Computed values

Fe3AlTe2 (P6_3/mmc, #194) by r2SCAN → ΔE_f -0.11 eV per atom
Sr3Lu2Si3O12 (Ia-3d, #230) by r²SCAN+rVV10 → ΔE_f -3.48 eV per atom
Y5Ge2Sb2 (Cmce, #64) by r²SCAN+rVV10 → ΔE_f -1.17 eV per atom
Mg3Pt6HgGa2 (I4/mmm, #139) by r2SCAN → ΔE_f -0.71 eV per atom
La4O4TeSe (P-3m1) by r2SCAN → ΔE_f -3.29 eV per atom
AuBe5-type HfNi5 by r2SCAN → ΔE_f -0.32 eV per atom
NiMn4O5 (I4/m, #87) by r²SCAN+U → ΔE_f -1.81 eV per atom
tetragonal BaTiO3 (P4mm) by HSE06 → ΔE_f -3.23 eV per atom; vs expt.: formation enthalpy = -1659.8 kJ/mol (298 K)
CoO(OH) (Pnma) by r²SCAN+U → ΔE_f -1.17 eV per atom
Mn3AlC (Pm-3m) by r2SCAN → ΔE_f -0.18 eV per atom
AuGaTe2 (I-42d, #122) by r²SCAN+rVV10 → ΔE_f -0.23 eV per atom
NaLi2SF (P63/mmc) by r²SCAN+rVV10 → ΔE_f -2.08 eV per atom
ZnTi(BO3)2 (R-3, #148) by r2SCAN → ΔE_f -2.61 eV per atom
φ-AgIn2 by r2SCAN → ΔE_f -0.05 eV per atom
Na22Ge8Se7 (P-3, #147) by r2SCAN → ΔE_f -0.77 eV per atom
Sr3C14O3 (P2_1, #4) by r²SCAN+rVV10 → ΔE_f -0.82 eV per atom
Zr36Ni11BiN12 (Pm) by r2SCAN → ΔE_f -0.93 eV per atom
InAsO3 (Pnma, #62) by r2SCAN → ΔE_f -1.51 eV per atom
strontium oxide (P6_3/mmc, #194) by r2SCAN → ΔE_f -2.93 eV per atom; vs expt.: SrO (Fm-3m): formation enthalpy = -590.6 kJ/mol, or -3.061 eV/atom (298.15 K)
zircon-type cerium(IV) silicate by r2SCAN → ΔE_f -3.35 eV per atom; vs expt.: formation enthalpy = -1972 kJ/mol (powder, 298 K, oxide melt solution calorimetry)
Zr5TiNi6SiAs5 (P2_1/m, #11) by r2SCAN → ΔE_f -0.93 eV per atom
MnBe2P2 (P-4m2, #115) by r2SCAN → ΔE_f -0.39 eV per atom
YNiGe (Pnma) by r2SCAN → ΔE_f -0.83 eV per atom
K7La5H2O10 (C2/m, #12) by HSEsol → ΔE_f -2.30 eV per atom
Sr2MgCdAs2Te (R3m) by r²SCAN+rVV10 → ΔE_f -1.27 eV per atom
Pt2GeSi (P21/c) by r2SCAN → ΔE_f -0.59 eV per atom
Na2BaBi3TcO13 (R3, #146) by vdW-DF-cx → ΔE_f -1.43 eV per atom
Hf2TiAl (I4/mmm, #139) by r2SCAN → ΔE_f -0.22 eV per atom
Tb3Pd3Ga8 (Immm, #71) by r2SCAN → ΔE_f -0.79 eV per atom
MgZn2N2 (P-3m1) by r2SCAN → ΔE_f -0.32 eV per atom
Mo36N19 (Cm, #8) by r2SCAN → ΔE_f -0.36 eV per atom
Y5CSe4 (I4/m, #87) by r2SCAN → ΔE_f -1.78 eV per atom